First-principles data

Crystal & Space group & System & Theory & Atomic volume [Å^3/atom] & lab value \\
\hline
rock-salt KCl & Fm-3m & - & GGA-PBE & 32.5 & volume 31.15 Å³/atom (diffraction) \\
ordered Mg0.5Zn0.5O & No. 166 & - & GGA-PBEsol & 9.5 & - \\
ordered Ta0.2Nb0.8C & No. 12 & - & PET-OMAD-S (machine-learned potential) & 11.0 & - \\
rosiaite (PbSb2O6) & - & +1.5% equibiaxial strain in (11-20) & PET-MAD-S 1.6 (machine-learned potential) & 15.1 & unstrained PbSb2O6 (P-31m): volume 14.54 Å³/atom (diffraction) \\
TiAl & R-3m & - & DFT-LDA & 15.7 & - \\
TiO2(B) & C2/m & +2.4% uniaxial strain along [010] & DFT-LDA & 11.6 & unstrained TiO2 (P42/mnm): volume 10.39 Å³/atom (300 K, diffraction) \\
In5Al2P2As5 & R3m & +1% uniaxial strain along [0001] & MACE-MPA-0 (machine-learned potential) & 27.0 & - \\
Cs2CuSbF6 & No. 123 & under 10 GPa & AM05 & 16.0 & - \\
Sb2NAs & No. 115 & - & PW91 & 25.1 & - \\
CsLaNF & R3m & +3% uniaxial strain along [11-20] & PBE+D3(BJ) & 22.9 & - \\
L10 NiFe & No. 123 & - & GGA-PBE & 11.5 & volume 11.49 Å³/atom (diffraction) \\
Pt2NiCu3 & No. 8 & - & EAM (force field) & 12.1 & - \\
beta-Ga2Se3 & - & - & PET-MAD-S 1.6 (machine-learned potential) & 25.2 & volume 24.56 Å³/atom (diffraction) \\
MgSc2V2Cd & Cmmm & +1.6% biaxial strain in the (001) plane & MACE-MPA-0 (machine-learned potential) & 19.9 & - \\
HfZrVGeO8 & No. 82 & - & GGA-PBEsol & 10.3 & - \\
IrSi & Pm-3m & - & r²SCAN & 13.3 & IrSi (Pnma): volume 13.99 Å³/atom (diffraction) \\